Calculated properties

## Sc2GaAlSe6 [R3, No. 146]
DFT-LDA results
mean atomic volume: 22.1 Å³/atom

## SnGeBi4Se8, 2D form
HSE06+D3(BJ) results
remark: doubtful
electron affinity: 5.68 eV

## W3TaSe5Te3 [Pm]
DFT-LDA results
remark: doubtful
N(E) within ~0.4 eV of E_F: 0.301 states/eV per atom

## HfTa [R-3m], on the lattice of TiTa
DFT (PBEsol) results
mean nearest-neighbour distance: 2.908 Å
average distance from the Hf site to its 12 nearest neighbors: 2.912 Å

## TaWSe2Te2 [P-6m2], +1.5% biaxial strain in the (0001) plane
DFT-LDA results
theoretical E_g: 0.00 eV

## NbCr3C4 [Pmmm, No. 47], lattice fixed to that of VCr3C4
r2SCAN meta-GGA results
N(E) within ~0.2 eV of E_F: 0.543 states/eV per atom
spin polarisation in the vicinity of the Fermi level: 52.32 %
highest spin moment of any atom: 1.812 μB

## Rb2NaBiCl6 [P4/mmm], +1% biaxial strain in the (001) plane
DFT (PBE) results
lattice strain Δd/d_0 of the (001) planes: -0.555 %

## 4H-GeC, input structure: variant 2 in space group P63mc
optB88-vdW results
mean atomic volume: 12.5 Å³/atom

## TaSi3C4 [Pm]
rev-vdW-DF2 results
mean atomic volume: 15.3 Å³/atom

## TiSiC2 [R3m, No. 160], ε_[0001] = +2%, uniaxial
PET-OMat-S (machine-learned potential) results
mean atomic volume: 12.1 Å³/atom

## TaSe2 [R-3m]
LDA (VWN)+SOC results
N(E) within ~0.2 eV of E_F: 0.547 states/eV per atom
mean Fermi speed: 5.083 10⁵ m/s

## beta-Ge3N4 [P63/m, No. 176]
SevenNet-l3i5+D3(BJ) (machine-learned potential) results
mean atomic volume: 12.5 Å³/atom

## VWCrN3 [P3m1, No. 156], lattice fixed to that of TaWCrN3
LDA (VWN) results
remark: doubtful: the result may owe much to the strain of another method's geometry
magnetic moment per atom: 0.28 μ_B/atom

## BP [Fmm2, No. 42]
rSCAN results
N(E) within ~0.2 eV of E_F: 0.020 states/eV per atom

## CuSiO3 [Pmn21]
PBE+D3(BJ) results
remark: doubtful
b-axis lattice constant: 4.477 Å

## YAlPAs [R3m, No. 160]
PET-OMAD-S (machine-learned potential) results
remark: without LO-TO splitting
highest Γ-point phonon frequency: 398 cm⁻¹

## LaRhAs [I41md, No. 109], ε_[110] = +3%, uniaxial
r2SCAN meta-GGA results
a-axis length: 4.250 Å
cell parameter along the c axis: 14.79 Å
theoretical density: 7.877 g cm⁻³
mean nearest-neighbour distance: 2.697 Å
shortest La nearest-neighbour distance: 3.177 Å
longest La bond length in the first coordination shell: 3.319 Å
measured: unstrained LaRhAs (I41md): a = 4.187, c = 14.95 Å (diffraction)

## NbWSe4, 2D form
DFT (PBEsol) results
formation energy: -0.71 eV atom⁻¹

## Y4AsO4Cl [P2/m], -0.5% uniaxial strain along [010]
DFT (PBE) results
elastic strain energy: 0.193 meV per atom
uniaxial stress (tension positive): -0.680 GPa

## LiRuP [P-62m]
r2SCAN meta-GGA results
N(E) within ~0.2 eV of E_F: 0.276 states/eV per atom

## Sn2GeSiO8 [Cmmm], -1.5% biaxial strain in the (010) plane, other dimensions held
DFT (PBEsol) results
elastic strain energy: 11.02 meV per atom
average in-plane normal stress (+ tensile, − compressive): -11.19 GPa

## LaOs3Si2 [P6/mmm, No. 191]
DFT (PBEsol) results
remark: doubtful
N(E) within ~0.2 eV of E_F: 0.887 states/eV per atom

## Al3GaSb2As2 [Fmm2, No. 42], under biaxial strain of +1.6% in the (001) plane, other dimensions fixed
HSE06@PBE results
theoretical direct gap E_g,dir: 0.977 eV

## CoCl2, sheet, +1.5% uniaxial strain along a shortest lattice vector
DFT (PBEsol) results
highest spin moment of any atom: 2.465 μB
elastic strain energy: 0.128 meV per atom
2D uniaxial stress σ (positive in tension): 0.168 N/m